Simulation summary

4H-silicon carbide in P63mc, uniaxial strain ∥ [11-20]: +2% / Tersoff (force field) (remark: without LO-TO splitting) / highest-frequency Γ mode without LO–TO splitting 966 1/cm; vs expt.: unstrained SiC (3-layer polytype, F-43m): highest zone-centre phonon 795 cm⁻¹ (Raman)
tetragonal Ag4FCl3 in P4/mmm / PBEsol (remark: without LO-TO splitting) / highest-frequency Γ mode without LO–TO splitting 275 1/cm
hexagonal SbVS4 in P-6m2 / rVV10 (remark: without LO-TO splitting) / highest-frequency Γ mode without LO–TO splitting 346 1/cm
SiGe in P-3m1 / PBEsol (remark: without LO-TO splitting) / highest-frequency Γ mode without LO–TO splitting 479 1/cm; vs expt.: Si0.5Ge0.5 (diamond-type random alloy, Fd-3m): highest zone-centre phonon 490 cm⁻¹ (film, 300 K, Raman scattering)
WS2, sheet, -0.8% biaxial strain in its plane / WC (remark: without LO-TO splitting) / highest-frequency Γ mode without LO–TO splitting 439 1/cm
rutile germanium dioxide, uniaxial strain ∥ [001]: -1% / rigid-ion Morse (force field) (remark: without LO-TO splitting) / highest-frequency Γ mode without LO–TO splitting 978 1/cm; vs expt.: unstrained GeO2 (rutile-type, P42/mnm): highest zone-centre phonon 873 cm⁻¹ (300 K, micro-Raman spectroscopy)
rhombohedral ZrAl2SrO6 in R32 / rigid-ion Morse (force field) (remark: without LO-TO splitting) / highest-frequency Γ mode without LO–TO splitting 903 1/cm
cubic HfO2 in Fm-3m / PET-OMat-S (machine-learned potential) (remark: without LO-TO splitting) / highest-frequency Γ mode without LO–TO splitting 569 1/cm; vs expt.: HfO2 (P21/c): highest zone-centre phonon 773 cm⁻¹ (Raman scattering)